DFT results

With MACE-MPA-0 (machine-learned potential), we obtain for PdCuSn8 in C222 (-2.4% uniaxial strain along [100]) a volume of 24.5 Å³ per atom. Calculations on Ca4Sc2Mn2O11 in P4/mmm with PET-OMat-S (machine-learned potential) (remark: not the ground state) yield an elastic constant C44 of 41.21 GPa. With SCAN, we obtain for Se in P3121 (-0.75% biaxial strain in the (0001) plane) a mean electron effective mass of 0.11 electron masses. Calculations on trigonal Si₂CGe in P3m1, no. 156 with PBE yield a formation energy of 0.38 eV per atom. Calculations on Nb2O5 in C2/m with r2SCAN+SOC yield a calculated band gap of 3.03 eV. As measured, Nb2O5 (phase not stated) has a band gap of 3.4 eV (n-type). With PBE+D3, we obtain for tetragonal ordered Ga₀.₈Al₀.₂N in I4̄, no. 82 a formation energy of -0.88 eV per atom. With r2SCAN, we obtain for trigonal K₄SbTaO₆ in P3, no. 143 (-4.5% strain along [0001], no Poisson relaxation) a calculated band gap of 3.59 eV. Calculations on ScNbO4 in Pmn21 with PBE+rVV10L yield a calculated band gap of 2.64 eV. Measurements on ScNbO4 (P2/c) find an optical gap of 4.8 eV (from a fit with excitons, not a Tauc plot, at room temperature, by diffuse reflectance, on a powder). Calculations on monoclinic magnesium metastannate (MgSnO₃) in C2/m, no. 12 with PBE yield a formation energy of -2.00 eV per atom. Calculations on tetragonal NaAs in P4/mmm, no. 123 with BLYP yield a density of states within about 0.2 eV of the Fermi level of 0.358 states/eV per atom, a mean Fermi velocity of 9.912 10⁵ m/s and an energy relative to the P212121 structure of 156.2 meV/atom. With PET-OMAD-S (machine-learned potential), we obtain for AlIn5As6 in Cm (-2% uniaxial strain along [010]) an energy relative to the unstrained cell of 2.536 meV/atom and a uniaxial stress, positive in tension of -1.475 GPa. With PBE, we obtain for orthorhombic Sr₄Fe₅P₅ in Cmcm, no. 63 a lattice constant a of 3.903 Å, a lattice constant b of 33.05 Å and a lattice constant c of 8.484 Å. Calculations on In2Al3N5 in R-3m (+2.4% biaxial strain in the (0001) plane) with PBE yield a volume of 10.7 Å³ per atom. Calculations on 3C-SiC in F-43m (at 5 GPa) with PBE yield a volume of 10.3 Å³ per atom. In the lab, SiC (F-43m) at ambient pressure shows a volume of 10.35 Å³/atom (diffraction). Calculations on Nb6InGa in Pm-3 with PBEsol yield a calculated band gap of 0.00 eV. With PBEsol, we obtain for monoclinic Te₂P₂O₉ in Cc, no. 9 (+0.5% uniaxial strain parallel to [100]) a volume of 13.3 Å³ per atom. Measurements on unstrained Te2P2O9 (Cc) find a volume of 13.21 Å³/atom (298 K, diffraction). With PET-OMat-S+D3(BJ) (machine-learned potential), we obtain for NaTaN2 in R-3m (+4.5% biaxial strain in the (0001) plane, other dimensions held) an energy relative to the unstrained cell of 68.71 meV/atom and a mean in-plane stress, positive in tension of 18.83 GPa. With PBEsol, we obtain for Cu2CoSnS4 in Fmm2 (+1% uniaxial strain along [001]) a longest distance from Co to its first shell of neighbours of 2.213 Å and a mean transverse strain of -0.376 %. Calculations on Hf2V2Si3Ge in Pm (+1.6% biaxial strain in the (001) plane) with r2SCAN yield a density of states within about 0.2 eV of the Fermi level of 0.528 states/eV per atom and a mean in-plane stress, positive in tension of 4.020 GPa. Calculations on cubic Sr₂HfGeO₆ in Fm3̄m, no. 225 with MACE-MPA-0 (machine-learned potential) yield a volume of 12.6 Å³ per atom. With r2SCAN, we obtain for cubic perovskite lead titanium oxide a hole mass (harmonic mean over directions) of 0.451 m_e. With rSCAN, we obtain for monoclinic InGa₂AlP₄ in Pm, no. 6 (+2% uniaxial strain parallel to [001]) (remark: doubtful) a mean electron effective mass of 0.34 electron masses. With PBEsol, we obtain for monoclinic Ga₃P₂As in Cm, no. 8 (chemically ordered, Imm2) a lattice constant a of 6.747 Å, a lattice constant b of 11.69 Å, a lattice constant c of 6.748 Å, a density of 4.584 g/cm³ and a mean distance to the nearest neighbour of 2.367 Å. With WC, we obtain for rhombohedral barium titanium oxide (-3% (0001) biaxial strain) a calculated smallest direct gap of 2.113 eV. As measured, unstrained BaTiO3 (P4mm) has a smallest direct gap of 3.05 eV (298 K, optical absorption).